Simulation summary

| compound | symmetry | theory | result | measured |
|---|---|---|---|---|
| TlNaO2 | R-3m | DFT (r2SCAN) | D_calc 8.02 g/cm^3; energy relative to competing phases -151 meV/atom; atomisation energy per atom 3.42 eV per atom | - |
| CdCsI3 | F222 | hybrid DFT (HSE06) | theoretical Eg 3.53 eV | - |
| EuF2 | Fm-3m | r²SCAN+rVV10 | D_calc 6.55 g/cm^3; atomisation energy per atom 5.52 eV per atom; N(EF) 0.064 per eV per atom | density 6.5 g/cm³ (cubic) |
| Pd6GeSi2 | P-62m | DFT (r2SCAN) | formation energy from the elements -0.61 eV per atom | - |
| ZrTi4N5 | C2/m | DFT (PBE) | magnetization M 0.00 Bohr magnetons per atom | - |
| NiNa5S4 | I-42m | hybrid DFT (HSE06) | theoretical Eg 1.65 eV | - |
| CsIF6 | Fm-3m | G0W0@r²SCAN | lowest direct r2SCAN+G0W0 bandgap 8.23 eV; r2SCAN-based G0W0 direct–fundamental gap difference 0.00 eV | - |
| AgCrSe2 | P63mc | hybrid DFT (HSE06) | theoretical minimum direct energy gap 1.84 eV | AgCrSe2 (R3m): smallest direct gap 0.84 eV (film, 100 nm, optical absorption edge) |
| Be8Ni9Y2 | R-3m | DFT (r2SCAN) | D_calc 6.10 g/cm^3; atomisation energy per atom 4.55 eV per atom; N(EF) 0.404 per eV per atom | - |
| Fe5Li9O14 | P1 | r²SCAN+U | formation energy from the elements -1.85 eV per atom | - |
| RuLiF6 | R-3 | a test of r²SCAN's magnetic order (no splitting calculated) | HSE06 mean altermagnetic band splitting 0.000 eV | - |
| LiEuBi | Pnma | DFT (r2SCAN) | cell volume per atom 27.6 Å³ per atom | - |